crystal	symmetry	system	measured	method	remark	result
MgZn2Se3	P-4m2	-	-	evGW0@PBEsol	-	calculated min. direct gap 2.890 eV
SrCaAgAs	F-43m	-	-	HSE06	-	calculated min. direct gap 0.253 eV
NaInI4	I-4	-	-	r2SCAN	-	calculated min. direct gap 3.204 eV
NS	P21/c	under 3 GPa	-	M06-SX	doubtful: a label or description may not fit the structure that was computed	calculated min. direct gap 3.508 eV
FrK4Br5	Immm	[010] axis strained uniaxially by +3.6%	-	PBEsol	-	calculated min. direct gap 4.052 eV
Ba2YAg5S6	C2/m	biaxially strained by +0.5% in the (010) plane	-	HSE06	-	calculated min. direct gap 2.304 eV
B6P2AsSb3	P3m1	biaxially strained by -1.6% in the (10-10) plane	-	HSE06	-	calculated min. direct gap 1.022 eV; strain energy 8.553 meV atom⁻¹; mean in-plane stress (negative in compression) -5.924 GPa
Cu2HfS3	C2/m	-	-	r2SCAN	-	calculated min. direct gap 0.820 eV
c-Zr3N4	I-43d	biaxially strained by -0.5% in the (110) plane	unstrained Zr3N4 (cubic Th3P4 type, I-43d): band gap = 1.6 eV (direct; spectroscopy combined with theory, soft X-ray spectroscopy)	AM05	-	calculated min. direct gap 0.749 eV
YNbO4	P2/c	-	YNbO4 (C2/c): optical gap = 4.4 eV (at an unstated temperature, from Tauc plots of transmittance, on a single crystal)	AM05	-	calculated min. direct gap 3.737 eV
Mg2Zn3S5	I-4m2	-	-	HSE06	-	calculated min. direct gap 3.712 eV
ScInN2	R-3m	biaxially strained by +2.4% in the (0001) plane	-	HSE06	-	calculated min. direct gap 3.174 eV
chalcopyrite MgSiAs2	-	biaxially strained by +3% in the (001) plane	unstrained MgSiAs2 (I-42d): band gap = 1.83 eV	LDA	-	calculated min. direct gap 0.801 eV
RuAl2	Fddd	-1% biaxial strain in the (100) plane	-	HSE06	-	calculated min. direct gap 1.764 eV; strain energy 3.727 meV atom⁻¹; mean in-plane stress (negative in compression) -4.465 GPa
NaIrS2	R-3m	-	-	LC-ωPBE	-	calculated min. direct gap 7.597 eV
B2NP	P3m1	biaxially strained by +3% in the (11-20) plane	-	LC-ωPBE	-	calculated min. direct gap 6.401 eV
Ca2SSe	R-3m	-0.75% biaxial strain in the (0001) plane	-	OFR2	-	calculated min. direct gap 3.034 eV
Cd5OTe4	I-4m2	-	-	r2SCAN+D3(BJ)	-	calculated min. direct gap 0.968 eV
YAlN2	P3m1	+3% uniaxial strain along [1-100]	-	DD-RSH-CAM	-	calculated min. direct gap 3.617 eV
Ba4CaSe5	R-3m	+2.25% [0001]/[1-100] shear strain	-	PBEsol	-	calculated min. direct gap 2.051 eV
YHfNbO6	P-31c	-	-	DD-RSH-CAM	-	calculated min. direct gap 6.566 eV
KNa2Sb	Fm-3m	-1.6% biaxial strain in the (001) plane	unstrained KNa2Sb (Fm-3m): band gap = 1.0 eV	HSE06@PBE	-	calculated min. direct gap 1.506 eV
BaMgO2	P4/nmm	-	-	SCAN0	-	calculated min. direct gap 5.351 eV
Pb2CdS2Se	P-3m1	-	-	PBEsol	-	calculated min. direct gap 0.653 eV